Calculated properties

Ca$_3$FeRuO$_8$ [R3m] by DFT-r2SCAN => volume 12.9 Å³/atom
hexagonal boron nitride, -1.2% uniaxial strain along [1-100] by rev-vdW-DF2 => volume 8.8 Å³/atom; vs expt.: unstrained BN (P63/mmc): volume = 9.04 Å³/atom (diffraction)
TiSeHBr [R3m] by rev-vdW-DF2 => bulk modulus K 43 GPa
cadmium cyanamide [P6$_3$/mmc] by DFT (LDA) => calculated energy gap 1.87 eV
vanadium disilicide [Fm-3m] by rSCAN (remark: doubtful: it includes the strain energy of another functional's geometry) => energy relative to the P6422 phase 595.2 meV per atom
ordered BiSbSe$_{1.5}$Te$_{1.5}$ [P2/m] by r2SCAN+D4 (remark: doubtful: the gap is so narrow that the bands may be crossed or inverted) => calculated direct band gap 0.126 eV
ordered K$_{0.25}$Cs$_{0.75}$I [Cmmm] by r2SCAN-L (remark: doubtful) => reciprocal of the direction-averaged inverse hole effective mass 1.312 m_e
TiMoCN [R3m] by PET-OMAD-S (machine-learned potential) => min. optical phonon freq. at Γ (imag. as negative) 191.0 1/cm